{"compound": "monoclinic cadmium tin oxide (CdSnO3)", "space_group": "C2/m, no. 12", "system": "(001) in-plane biaxial strain of -1%", "method": "LAK", "average electron effective mass [m₀]": 0.22}
{"compound": "rubidium-intercalated graphite (RbC8)", "system": "-1.2% uniaxial strain parallel to [010]", "method": "DFT-PBE", "calculated Eg [eV]": 0.0, "measured": "unstrained RbC8 (Fddd): band gap = 0 eV (a metal, no gap)"}
{"compound": "Na3As-type Li3P", "method": "PET-OMat-S+D3(BJ) (machine-learned potential)", "volume [A^3/atom]": 13, "measured": "volume = 14.63 Å³/atom (167 K, diffraction)"}
{"compound": "orthorhombic Ca-Pb-Sn compound Ca2PbSn5", "space_group": "Pmmm, no. 47", "method": "DFT-PBE", "electronic DOS in a window of about ±0.2 eV centered on the Fermi energy [states/eV per atom]": 0.351}
{"compound": "orthorhombic SnHfSrCaO6", "space_group": "Pmmm, no. 47", "method": "r²SCAN+rVV10", "average electron effective mass [m₀]": 0.35}
{"compound": "rock-salt YSb", "space_group": "Fm-3m, no. 225", "system": "under 6 GPa pressure", "method": "PET-OMAD-S (machine-learned potential)", "volume [A^3/atom]": 26, "measured": "YSb (Fm-3m) at ambient pressure: volume = 29.28 Å³/atom (diffraction)"}
{"compound": "monoclinic sodium lithium fluoride (NaLi2F3)", "space_group": "P2/m, no. 10", "method": "PBE+D4", "remark": "doubtful: it includes the strain energy of another functional's geometry", "formation enthalpy [eV per atom]": -2.9}
{"compound": "CdCu", "space_group": "P4mm", "method": "DFT-PBEsol", "remark": "doubtful", "lattice constant c [Å]": 10.01}
{"compound": "monoclinic Al3B5N8", "space_group": "Cm, no. 8", "method": "DFT-PBEsol", "volume [A^3/atom]": 8}
{"compound": "LuScTa2O8", "space_group": "P2", "system": "-1.5% biaxial strain in the (001) plane", "method": "DFT-PBEsol", "calculated Eg [eV]": 4.2}
{"compound": "monoclinic bismuth gallium aluminum phosphide (BiGa2AlP4)", "space_group": "Pm, no. 6", "method": "GFN1-xTB (tight binding)", "incompressibility [GPa]": 57}
{"compound": "monoclinic cadmium mercury zinc sulfide (CdHgZn2S4)", "space_group": "Cm, no. 8", "system": "under 3 GPa pressure", "method": "PBE0@PBE", "calculated minimum direct band gap [eV]": 2.643}
{"compound": "LuTaO4", "space_group": "P21", "method": "DFT-PBE", "volume [A^3/atom]": 12, "measured": "LuTaO4 (P2/c): volume = 11.92 Å³/atom (diffraction)"}
{"compound": "EuTiGe3O9", "space_group": "P-6c2", "method": "PBE+U", "length of lattice vector a [Å]": 6.757, "lattice constant c [Å]": 10.36}
{"compound": "trigonal titanium oxide (TiO2)", "space_group": "P3221, no. 154", "method": "r²SCANh", "calculated Eg [eV]": 4.8, "measured": "TiO2 (phase not stated): band gap = 3.3 eV"}
{"compound": "tetragonal Mn-Fe-Co compound MnFeCo6", "space_group": "P4/mmm, no. 123", "method": "PET-OMat-S (machine-learned potential)", "elastic constant C44 [GPa]": 119.3, "Poisson's ratio (Hill)": 0.191, "vL (polycrystal) [km s⁻¹]": 4.795, "polycrystalline transverse sound velocity [km s⁻¹]": 2.964, "Debye temperature from elastic constants [K]": 437.1}
{"compound": "orthorhombic sodium tantalum niobium oxide (Na2TaNbO6)", "space_group": "Pmm2, no. 25", "system": "under 3 GPa pressure", "method": "DFT-PBEsol", "remark": "doubtful", "average electron effective mass [m₀]": 0.40}
{"compound": "cubic Sb2Ti2O7", "space_group": "Fd-3m, no. 227", "method": "DFT-PBEsol", "hole effective mass mh* harmonically averaged over directions [m₀]": 1.504, "G_VRH [GPa]": 77.92, "E_Hill [GPa]": 204.8, "elastic constant C11 [GPa]": 306.6, "elastic constant C12 [GPa]": 121.8}
{"compound": "In2Ga4As5Sb", "space_group": "P3m1", "system": "+1% uniaxial strain along [11-20]", "method": "DFT (r2SCAN)", "volume [A^3/atom]": 26}
{"compound": "trigonal Sn3Ge4Si5", "space_group": "P3m1, no. 156", "system": "(0001) plane strained biaxially by -1.5%, remaining dimensions unchanged", "method": "hybrid DFT (HSE06)", "calculated Eg [eV]": 0.0}
{"compound": "tetragonal hafnium zirconium niobium nitride (HfZr2Nb2N5)", "space_group": "I4mm, no. 107", "system": "lattice fixed to that of HfTa2Nb2N5", "method": "DFT-PBEsol", "electronic DOS in a window of about ±0.2 eV centered on the Fermi energy [states/eV per atom]": 0.316}
{"compound": "orthorhombic Zn4CdSSe4", "space_group": "Imm2, no. 44", "method": "DFT-PBEsol", "lowest optical phonon frequency at Γ (imaginary shown as negative) [cm^-1]": 43.52}
{"compound": "Ti3CrCN3", "space_group": "Cm", "method": "DFT (r2SCAN)", "length of lattice vector a [Å]": 9.909, "b [Å]": 3.003, "lattice constant c [Å]": 5.169, "mass density [g/cm3]": 5.477, "avg. NN distance rNN [Å]": 2.078, "angle β between the conventional lattice vectors a and c [degrees]": 100.3}
{"compound": "tetragonal Fe-Pt-Ni compound Fe2Pt3Ni3", "space_group": "P4mm, no. 99", "system": "(001) in-plane biaxial strain of -2%", "method": "DFT-PBEsol", "total magnetic moment per atom [μ_B/atom]": 1.1}
{"compound": "hexagonal SiGe", "space_group": "P63mc, no. 186", "system": "(11-20) in-plane biaxial strain of -4.5%", "method": "GFN1-xTB (tight binding)", "volume [A^3/atom]": 22}
{"compound": "monoclinic Sn4Pb2S3Se3", "space_group": "P2/m, no. 10", "system": "(001) in-plane biaxial strain of -0.8%", "method": "DFT-PBEsol", "length of lattice vector a [Å]": 7.179, "b [Å]": 4.143, "lattice constant c [Å]": 10.30, "mass density [g/cm3]": 6.623, "avg. NN distance rNN [Å]": 2.930, "shortest Sn nearest-neighbour distance [Å]": 2.912}
{"compound": "orthorhombic CoMgGeO4", "space_group": "Imma, no. 74", "system": "(010) in-plane biaxial strain of -0.5%", "method": "DFT-PBEsol", "distance from oxygen to the furthest atom in its first coordination sphere [Å]": 2.073, "lattice strain perpendicular to the (010) planes [%]": 0.460}
{"compound": "monoclinic platinum palladium nickel silicide (PtPdNi2Si4)", "space_group": "Pm, no. 6", "system": "(010) in-plane biaxial strain of +2%", "method": "PW91", "volume [A^3/atom]": 14}
{"compound": "rhombohedral Fe-Cd-Sn compound Fe3CdSn", "space_group": "R3m, no. 160", "method": "DFT-PBE", "total magnetic moment per atom [μ_B/atom]": 1.3}
{"compound": "hexagonal La2O3", "space_group": "P-3m1", "method": "hybrid DFT (HSE06)", "calculated Eg [eV]": 5.3, "measured": "band gap = 5.8 eV (hexagonal)"}
{"compound": "monoclinic TaSi5C3Ge3", "space_group": "Cm, no. 8", "method": "SevenNet-0 (machine-learned potential)", "volume [A^3/atom]": 15}
{"compound": "omeiite (OsAs2)", "space_group": "Pnnm, no. 58", "method": "PET-MAD-S 1.6 (machine-learned potential)", "remark": "without LO-TO splitting", "highest phonon wavenumber at q = 0 (without LO–TO splitting) [cm^-1]": 320}